DFT results

With GGA-PBE, we obtain for HfGeO4 (I41/a) (-1.5% uniaxial strain along [100]) a c of 10.64 angstrom, a density of 8.316 g/cm³, an average nearest-neighbour interatomic distance of 1.846 angstrom, a shortest Ge–X distance (X in the first shell) of 1.789 angstrom, a maximum first-shell Ge–neighbour separation r_max of 1.793 angstrom and a strain averaged over the two transverse directions of 0.473 %. In experiments on unstrained HfGeO4 (I41/a), a = 4.862, c = 10.497 Å.
With GGA-PBE, we obtain for Ga2NP (P3m1, trigonal) a V/N of 16.1 Å³/atom.
With GGA-PBE, we obtain for Y3Co9Ni4B2 (P6/mmm, hexagonal) a formation energy per atom of -0.28 eV atom⁻¹.
Calculations on ordered In0.375Al0.625N (P3m1, trigonal) (shear strain of +1.5% between the [1-100] and [0001] directions) with PBE0@PBE yield a calculated Eg (direct) of 2.115 eV.